{"formula": "fluorite-type strontium dichloride", "sg": "Fm-3m, #225", "xc": "PBE+D3(BJ)", "theoretical band gap Eg [eV]": 5.38, "experiment": "band gap = 7.5 eV (Cl K and L2)"}
{"formula": "rhombohedral cadmium metagermanate", "sg": "R-3c, #167", "case": "under biaxial strain of -1% in the (0001) plane", "xc": "DFT (r2SCAN)", "theoretical band gap Eg [eV]": 1.87}
{"formula": "trigonal SiC5", "sg": "P3m1, #156", "xc": "GFN1-xTB (tight binding)", "theoretical band gap Eg [eV]": 1.52}
{"formula": "trigonal Hg2SSe", "sg": "P3m1, #156", "case": "under biaxial strain of +2.4% in the (0001) plane", "xc": "B3PW91", "theoretical band gap Eg [eV]": 0.00}
{"formula": "trigonal WZrK2Cl6", "sg": "P-3m1, #164", "xc": "DFT (r2SCAN)", "theoretical band gap Eg [eV]": 0.40}
{"formula": "hexagonal YLaH6O6", "sg": "P-6, #174", "case": "under biaxial strain of -1.2% in the (0001) plane", "xc": "HSE06@PBE", "theoretical band gap Eg [eV]": 5.53}
{"formula": "zircon-type ZrSiO4", "xc": "HSE06@PBE", "theoretical band gap Eg [eV]": 6.89, "experiment": "band gap = 7.1 eV (estimate from synchrotron-excited luminescence spectra)"}
{"formula": "CuCr2Se4", "sg": "Fd-3m", "xc": "DFT (LDA)", "theoretical band gap Eg [eV]": 0.00, "experiment": "band gap = 0 eV (spinel, metallic, no gap)"}
{"formula": "monoclinic ScGaIn2N4", "sg": "Pm, #6", "xc": "DFT (LDA)", "theoretical band gap Eg [eV]": 0.97}
{"formula": "TiGe2O6", "sg": "C2", "case": "-3% biaxial strain in the (010) plane", "xc": "hybrid DFT (HSE06)", "theoretical band gap Eg [eV]": 5.86}
{"formula": "cubic anhydrous zinc sulfate", "sg": "F-43m, #216", "case": "at p = 6 GPa", "xc": "HSE06@PBE", "theoretical band gap Eg [eV]": 6.82}
{"formula": "B20 rhodium monosilicide", "sg": "P213, #198", "xc": "HSEsol", "theoretical band gap Eg [eV]": 0.00}